We ran r²SCAN on Sr2LaFe3O9 (space group P-3m1) (-1% biaxial strain in the (0001) plane) and found that its density of states within about 0.4 eV of the Fermi energy is 0.228 states/eV per atom, its spin polarisation of the electronic states near the Fermi level is -14.17 %, its largest atomic spin magnetic moment is 3.451 μB, its strain energy per atom is 2.590 meV atom⁻¹ and its direction-averaged in-plane stress σ<sub>ip</sub> (positive for tension) is -3.519 GPa. As measured, unstrained Sr2LaFe3O9 (P-3c1) has an ordered moment of 3.28 μB (for Fe, 5 K, neutron powder diffraction).
We ran DFT-LDA on AgSb<sub>2</sub>Br<sub>12</sub> (space group P-1) ((001)-plane biaxial strain: +1.2%) and found that its density of states within about 0.4 eV of the Fermi energy is 0.579 states/eV per atom.
When La<sub>2</sub>Mn<sub>2</sub>Al<sub>2</sub>C (space group C2/m) (spin-polarized, FM) is calculated with GGA-PBEsol, the density of states within about 0.4 eV of the Fermi energy is 0.898 states/eV per atom, the spin polarisation of the electronic states near the Fermi level is -35.88 % and the largest atomic spin magnetic moment is 1.621 μB.
We ran HISS on Hf<sub>3</sub>MnPd<sub>12</sub> (space group P4/mmm) (+1.5% shear deformation between [001] and [110]) and found that its density of states within about 0.4 eV of the Fermi energy is 0.169 states/eV per atom and its spin polarisation of the electronic states near the Fermi level is 0.64 %.
When V<sub>3</sub>Zn (space group Pm-3m) (ISPIN = 1) is calculated with r²SCAN, the density of states within about 0.4 eV of the Fermi energy is 1.203 states/eV per atom.
When CrZrN<sub>2</sub> (space group C2/m) (magnetic configuration: parallel) is calculated with SOGGA, the density of states within about 0.4 eV of the Fermi energy is 0.322 states/eV per atom, the spin polarisation of the electronic states near the Fermi level is -25.76 % and the largest atomic spin magnetic moment is 2.211 μB.
When NiSi2 (space group Pnnm) is calculated with DFT-LDA, the density of states within about 0.4 eV of the Fermi energy is 0.311 states/eV per atom.
When Y3Pd2Al7 (space group R-3m) is calculated with GGA-PBEsol, the density of states within about 0.4 eV of the Fermi energy is 0.492 states/eV per atom.
When HoSe (space group I4/mmm) is calculated with PBEsol+SOC, the density of states within about 0.4 eV of the Fermi energy is 2.386 states/eV per atom, the largest atomic spin magnetic moment is 3.264 μB and the largest single-atom μ<sub>orb</sub> (magnitude) is 3.928 μB.
We ran TASK on Ti<sub>8</sub>Si<sub>2</sub>C<sub>3</sub>N (space group Cm) and found that its density of states within about 0.4 eV of the Fermi energy is 0.407 states/eV per atom.
We ran WC on SrAuIn (space group Pnma) ((001)-plane biaxial strain: +2.25%) and found that its density of states within about 0.4 eV of the Fermi energy is 0.532 states/eV per atom.
When Ge<sub>3</sub>Bi<sub>2</sub>Te<sub>6</sub> (space group R3m) (external pressure of 6 GPa) is calculated with HSE, the density of states within about 0.4 eV of the Fermi energy is 0.189 states/eV per atom.
We ran r²SCAN on PbRuO<sub>3</sub> (space group Pnma) (external pressure of 4 GPa) and found that its density of states within about 0.4 eV of the Fermi energy is 0.344 states/eV per atom, its spin polarisation of the electronic states near the Fermi level is -63.31 % and its largest atomic spin magnetic moment is 1.216 μB.
We ran r²SCAN on Cu<sub>3</sub>Mo<sub>13</sub> (space group Amm2) and found that its density of states within about 0.4 eV of the Fermi energy is 0.769 states/eV per atom.
When C<sub>10</sub>H<sub>6</sub>Br<sub>2</sub>AgI<sub>4</sub>N<sub>2</sub> (space group P-1) (external pressure of 3 GPa) is calculated with MVS (remark: doubtful: the average over energy may be far from the value at the Fermi level itself, and can even change the other way), the density of states within about 0.4 eV of the Fermi energy is 0.116 states/eV per atom.
When Ta<sub>6</sub>O (space group C2/m) is calculated with BEEF-vdW, the density of states within about 0.4 eV of the Fermi energy is 0.638 states/eV per atom.